DFT results

At the PBEsol+D3(BJ) level, In2S3 (space group Imm2) (+2% uniaxial strain parallel to [100]) shows a volume of 24.1 Å³/atom. As measured, unstrained In2S3 (R-3c) has a volume of 21.83 Å³/atom (diffraction).
According to HSE06, CoCu5 (space group Cmmm) has an energy of formation of 0.00 eV/atom.
At the LDA level, SrZnAs (space group C2/m) shows a calculated band gap of 0.31 eV.
According to r²SCAN, PtIrSi (space group P4/nmm) (in the PtNiSi lattice) has a resistivity times mean free path, ρλ (along c) of 14.49 10⁻¹⁶ Ω m².
At the HSE06 level, CsNaS2 (space group Imm2) shows an energy of formation of -0.87 eV/atom.
According to r²SCAN, Nb3In (space group Pm-3n) (+1% isotropic strain within the (110) plane) has a density of 8.720 g/cm³, a mean distance to the nearest neighbour of 2.716 Å, a shortest distance from Nb to its first shell of neighbours of 2.616 Å, a longest distance from Nb to its first shell of neighbours of 3.311 Å and a strain normal to the (110) plane of -1.821 %.
At the r²SCAN level, A-type Y2O3 (space group P-3m1) shows a mean lattice thermal conductivity at 300 K of 6.018 W/(m K), a lattice thermal conductivity across the c axis at 300 K of 6.027 W/(m K), a lattice thermal conductivity along the c axis at 300 K of 6.000 W/(m K) and a mean lattice thermal conductivity at 300 K with a single isotope of each element of 6.020 W/(m K). Experiment gives Y2O3 (Ia-3) a thermal conductivity of 13.5 W/(m K) (approximate value), a thermal conductivity of 14 W/(m K) (293 K) and a thermal conductivity of 13 W/(m K) (ceramic, 298 K, laser flash).
According to r²SCAN+D3(BJ), CdGa4P4Se (space group R3m) has a calculated smallest direct gap of 1.746 eV.
According to SevenNet-l3i5 (machine-learned potential), YZrCu2 (space group Fm-3m) has an energy of formation of -0.14 eV/atom.
At the LDA level, chalcopyrite MgGeP2 ((100) plane strained biaxially by +2%, remaining dimensions unchanged) shows an energy relative to the unstrained cell of 7.998 meV/atom and a mean in-plane stress, positive in tension of 2.909 GPa.
At the optB88-vdW level, MoRu5 (space group P-62m) shows a density of states within about 0.2 eV of the Fermi level of 0.824 states/eV per atom.
According to PBEsol, Sc2In2GaN5 (space group R-3m) has a mean electron mass of 0.45 m_e.
According to PBEsol, YNbN2 (space group P6_3/mmc) (+3% isotropic strain within the (0001) plane) has a volume of 12.4 Å³/atom.
At the r²SCAN level, BaPtSnGe2 (space group I4mm) shows a density of 8.425 g/cm³, a mean distance to the nearest neighbour of 2.774 Å, a lattice constant a of 4.733 Å, a lattice constant c of 10.49 Å and a mean distance from the Pt site to its 5 nearest neighbours of 2.584 Å.
At the r²SCAN+D4 level, AgSe2O5 (space group C2/c) shows a volume of 15.1 Å³/atom.
At the HSE06 level, Mg3Pt2Cu (space group Cmmm) shows a calculated band gap of 0.00 eV.
At the r²SCAN level, HfSeH2 (space group R3m) shows a calculated band gap of 0.84 eV.
According to DD-r²SCANH+SOC, BaSrBiInS5 (space group Cmc21) has a calculated band gap of 2.51 eV.
At the TM level, BaAu3Ge (space group I4mm) (remark: doubtful: the cell isn't fully relaxed) shows a volume of 22.8 Å³/atom.
According to BEEF-vdW, Zr2Ni4ZnAl (space group P-3m1) has an energy of formation of -0.52 eV/atom.
At the SevenNet-l3i5 (machine-learned potential) level, BaPdO3 (space group P6322) (remark: without LO-TO splitting) shows a top optical phonon of 552 cm-1.
According to PBEsol, Rh2In3Sn (space group Fmm2) has a density of states within about 0.4 eV of the Fermi level of 0.460 states/eV per atom, a shear modulus (Hill average) of 41.80 GPa, a Young's modulus (Hill average) of 111.4 GPa, a highest zone-centre vibration of the computed cell of 227.5 cm⁻¹, a Poisson's ratio (Hill average) of 0.333 and a longitudinal speed of sound in a polycrystal of 4.178 km/s.
According to SCAN+rVV10, B20 NiSi (space group P213) (-3% biaxial strain in the (001) plane) has a volume of 10.8 Å³/atom. Experimentally, unstrained NiSi (Pnma) has a volume of 12.15 Å³/atom (diffraction).
At the r²SCAN level, Ca4SbCl5 (space group Immm) shows a volume of 28.1 Å³/atom.